First-principles data

| compound | space group | system | observed | method | remark | result |
|---|---|---|---|---|---|---|
| Mg2CdZnTe4 | Pm | - | - | GLLB-SC | - | direction-averaged hole mass mh (harmonic mean) 0.313 m_0 |
| AsAl4B3N8 | P3m1 | - | - | rev-vdW-DF2 | - | direction-averaged hole mass mh (harmonic mean) 8.742 m_0 |
| C2Cl4N3As | Cmcm | - | - | r2SCAN+D3(BJ) | doubtful | direction-averaged hole mass mh (harmonic mean) 1.924 m_0 |
| AgSeO2F | P21/m | on the lattice of NaSeO2F | - | DFT (PBEsol) | doubtful | direction-averaged hole mass mh (harmonic mean) 4.454 m_0 |
| Cs4Pd2Te3Se | C2/m | Cm order with 0% unlike pairs | - | DFT (PBEsol) | - | direction-averaged hole mass mh (harmonic mean) 1.693 m_0; Hill shear modulus 5.18 GPa; E_VRH 14.49 GPa; highest Γ-point phonon frequency of the simulation cell 210.7 cm⁻¹; E − E(Pm ordering) 2.322 meV atom⁻¹; ν (Hill average) 0.400 |
| Mn2SiSe4 | I-42m | - | - | DFT (r2SCAN) | doubtful: it relaxed to a cell whose proportions differ from the given one's by over 8% | direction-averaged hole mass mh (harmonic mean) 1.519 m_0; Hill shear modulus 13.72 GPa; E_VRH 36.23 GPa; largest single-site spin moment (m_max) 4.377 μ_B; ν (Hill average) 0.321 |
| Mg2HgSe2Te | Cmc21 | - | - | LMBJ | - | direction-averaged hole mass mh (harmonic mean) 0.681 m_0 |
| C12H10Cl2HgN2O4 | P-1 | -4.5% biaxial strain in the (001) plane | - | rVV10 | doubtful | direction-averaged hole mass mh (harmonic mean) 1.860 m_0 |
| α-quartz GeO2 | P3121 | -3% uniaxial strain along [0001] | - | hybrid DFT (HSE06) | doubtful | direction-averaged hole mass mh (harmonic mean) 3.218 m_0 |
| Cu2GaAlO4 | P-3m1 | - | - | DFT (PBEsol) | doubtful: two programs disagree under PBEsol | direction-averaged hole mass mh (harmonic mean) 3.143 m_0 |
| C6Cl4S4 | P21/c | +2.4% uniaxial strain along [001], other dimensions held | - | r2SCAN+D3(BJ) | - | direction-averaged hole mass mh (harmonic mean) 2.856 m_0; strain energy Es 0.311 meV atom⁻¹; applied uniaxial stress (σ > 0 for tension) 0.237 GPa |
| Al7As4Sb3 | R3 | +2.4% uniaxial strain along [0001], other dimensions held | - | DFT (LDA) | - | direction-averaged hole mass mh (harmonic mean) 0.194 m_0 |
| MgCd3SeTe3 | R3m | - | - | DFT (r2SCAN) | - | direction-averaged hole mass mh (harmonic mean) 0.275 m_0 |
| SbGa3Se4Te2 | Cm | +1.6% uniaxial strain along [100] | - | DFT (PBEsol) | doubtful | direction-averaged hole mass mh (harmonic mean) 0.594 m_0 |
| AgScSeTe | R3m | - | - | DFT (LDA) | doubtful: the gap is so narrow that the bands may be inverted | direction-averaged hole mass mh (harmonic mean) 0.183 m_0 |
| SrRuFeO6 | P-31c | - | - | HLE16 | doubtful | direction-averaged hole mass mh (harmonic mean) 7.116 m_0 |
| NaCaSbCl6 | P312 | - | - | DFT (LDA) | doubtful | direction-averaged hole mass mh (harmonic mean) 1.605 m_0 |
| In2Al3As4Sb | Imm2 | - | - | TASK | doubtful | direction-averaged hole mass mh (harmonic mean) 0.393 m_0 |
| YTaN2O | P4mm | at 10 GPa | - | WC | - | direction-averaged hole mass mh (harmonic mean) 0.397 m_0 |
| Sc4In3N7 | I4mm | - | - | vdW-DF-C09 | doubtful: the gap is so narrow that the bands may be inverted | direction-averaged hole mass mh (harmonic mean) 0.722 m_0 |
| Sr2Te3 | P-1 | on the lattice of Sr2Se3 | - | DFT (r2SCAN) | - | direction-averaged hole mass mh (harmonic mean) 0.558 m_0 |
| Ag2ZnSiSe2Te2 | C2 | - | - | DFT (PBEsol) | doubtful: the gap is so narrow that the bands may be inverted | direction-averaged hole mass mh (harmonic mean) 0.347 m_0 |
| SOCl2 | P21/c | at 1 GPa | - | r2SCAN+D3(BJ) | doubtful | direction-averaged hole mass mh (harmonic mean) 3.679 m_0 |
| Sr2Zr3O8 | C2/m | at 4 GPa | - | DFT (r2SCAN) | - | direction-averaged hole mass mh (harmonic mean) 2.144 m_0 |
| CHI3 | P63 | at 3 GPa | - | GLLB-SC | - | direction-averaged hole mass mh (harmonic mean) 0.622 m_0 |
| CdTe | P42/mnm | - | CdTe (F-43m): hole mass = 0.72 mₑ (of the heavy hole) | DFT (PBEsol) | - | direction-averaged hole mass mh (harmonic mean) 0.190 m_0 |
| Ga2Al2NSb3 | C2 | - | - | DFT (r2SCAN) | doubtful: the gap is so narrow that the bands may be inverted | direction-averaged hole mass mh (harmonic mean) 0.685 m_0 |
| C4H8N2O2Se | P-1 | at 1.5 GPa | - | DFT (LDA) | - | direction-averaged hole mass mh (harmonic mean) 2.937 m_0 |
| Li2AgF3 | P-3m1 | - | - | DFT (r2SCAN) | doubtful | direction-averaged hole mass mh (harmonic mean) 2.984 m_0 |
| Ca2OsBiO6 | R-3 | - | - | DFT (r2SCAN) | doubtful | direction-averaged hole mass mh (harmonic mean) 1.853 m_0 |
| KInP2S7 | C2 | at 0.5 GPa | - | DFT (LDA) | doubtful | direction-averaged hole mass mh (harmonic mean) 1.067 m_0 |
| CsLiTeBr4Cl2 | C2 | at 8 GPa | - | TASK | - | direction-averaged hole mass mh (harmonic mean) 0.841 m_0 |